Simulation summary

When Al4CoFe3 (P1) is calculated with r2SCAN meta-GGA, the volume is 12.6 Å³ per atom. When Cu15O20As2 (P1) is calculated with r2SCAN meta-GGA, the volume is 11.3 Å³ per atom. When CrGdO4 (I4_1/amd) is calculated with r²SCAN+U, the volume is 13.6 Å³ per atom. In experiments on CrGdO4 (I41/amd), the volume is 13.66 Å³/atom (diffraction). When ZrCr2NiO6 (R3) is calculated with r²SCAN+U, the volume is 10.5 Å³ per atom. When Cu3Ta7O19 (P63/m) is calculated with r2SCAN meta-GGA, the volume is 11.7 Å³ per atom. We ran r2SCAN meta-GGA on In3Ir12WB2 (P-4m2) and found that its volume is 14.4 Å³ per atom. When Mn2CoS3 (R-3m) is calculated with r²SCAN+rVV10, the volume is 16.1 Å³ per atom. We ran r2SCAN meta-GGA on VInNdN3 (P2_1/c) and found that its volume is 14.8 Å³ per atom. We ran r²SCAN+U on W4HfO12 (I4/mmm) and found that its volume is 12.7 Å³ per atom. When Al5Ca2F19 (P-1) is calculated with r2SCAN meta-GGA, the volume is 11.4 Å³ per atom. When Mo2NiO4 (Cc) is calculated with r²SCAN+U, the volume is 11.9 Å³ per atom. We ran r²SCAN+rVV10 on Ta2TiO7 (Cm) and found that its volume is 13.2 Å³ per atom.